First-principles data

Compound  Space group  System  Method  Remark  Result  experiment
BaSr2CrF8  P-1  (110) surface, 3.5 Å film  PBEsol+SOC  -  largest spin moment on one atom 3.622 μB; largest orbital moment on one atom, in size 0.044 μB  -
trigonal FeAlF6  P-31c, trigonal  -  r2SCAN+rVV10  -  largest spin moment on one atom 4.207 μB  -
SrZrO3  Pnma  Bi substituting for Sr, 1 in 8  HSE06  doubtful: the result may have an error that comes from the set-up or the analysis  largest spin moment on one atom 0.190 μB  -
monoclinic KAgCl3  C2/c, monoclinic  Ag_i (q = 0), supercell of 30 atoms  r2SCAN  -  largest spin moment on one atom 0.144 μB  -
tetragonal Rb2NiCl5 (100) surface  I4mm, tetragonal  film 7.0 angstroms in thickness  HSE06  -  largest spin moment on one atom 0.976 μB  -
trigonal CoAs2O6 (10-11) surface  P-31m, trigonal  film 6.1 angstroms in thickness  EV93  not the ground state  largest spin moment on one atom 2.640 μB  -
NiCuF6  R-3  (11-20) surface, 7.3 Å film  r2SCAN+rVV10  doubtful  largest spin moment on one atom 2.026 μB  -
tetragonal Tl2MnCl2Br4  I4/mmm, tetragonal  -  r2SCAN  -  largest spin moment on one atom 3.092 μB  -
trigonal CdCo2F6 (10-10) surface  P-31m, trigonal  film 4.5 angstroms in thickness  HSEsol  -  largest spin moment on one atom 2.614 μB  -
triclinic Bi4V2O11  P-1, triclinic  Mo_V, substitution level 1/4  PBEsol  doubtful: differences from other cells or methods may come from unequal k-meshes, smearings or other settings  largest spin moment on one atom 0.286 μB  -
CaVF4  I41md  -  LDA+U  -  largest spin moment on one atom 2.644 μB  -
trigonal LaNiO6I (11-20) surface  P312, trigonal  film 5.2 angstroms in thickness  HSE06  -  largest spin moment on one atom 0.877 μB  -
rhombohedral TiVO3  R32, rhombohedral  -  LDA+U  -  largest spin moment on one atom 2.243 μB  -
triclinic Rb4CuSi2O7  P-1, triclinic  -  PBEsol  -  largest spin moment on one atom 0.548 μB  -
4Hb-TaS2  P63/mmc, hexagonal  Gd_Ta (site 2 of 2), doped with 6.25% gadolinium  r2SCAN+D3(BJ)  -  largest spin moment on one atom 6.788 μB  -
rhombohedral La2FeSnO6  R-3, rhombohedral  -  HSE06  not the ground state  largest spin moment on one atom 3.667 μB  -
triclinic CuB2SnO6  P-1, triclinic  -  r2SCAN+rVV10  -  largest spin moment on one atom 0.737 μB  -
tetragonal NiTa2O6  P42/mnm, tetragonal  -  AM05  -  largest spin moment on one atom 1.540 μB  ordered moment 1.6 μB (for Ni, 1.5 K, neutron powder diffraction)
RbGeFBr2  P21/m  neutral Br vacancy, 40-atom cell  r2SCAN+D3(BJ)  doubtful: the result may have an error that comes from the set-up or the analysis  largest spin moment on one atom 0.122 μB  -
rhombohedral RbCrSe2  R-3m, rhombohedral  -  PBEsol  -  largest spin moment on one atom 2.991 μB  -
rhombohedral Ba2LaRuO6  R-3, rhombohedral  -  PBEsol  not the ground state  largest spin moment on one atom 1.666 μB  Ba2LaRuO6 (P-1): ordered moment 1.96 μB (powder, for Ru, neutron diffraction)
GdTaO4  P2/c  -  BEEF-vdW  -  largest spin moment on one atom 6.760 μB  -
rhombohedral VMn3Te8  R-3m, rhombohedral  -  HISS  -  largest spin moment on one atom 4.108 μB  -
trirutile Ta2VO6  -  -  PBEsol+U  not the ground state  largest spin moment on one atom 2.544 μB  -